C8H4N4O2Pb (C2221): theory against experiment

Volume: calculated: r²SCAN+rVV10 11.53 Å³/atom | measured: 12.18 Å³/atom (296 K, diffraction)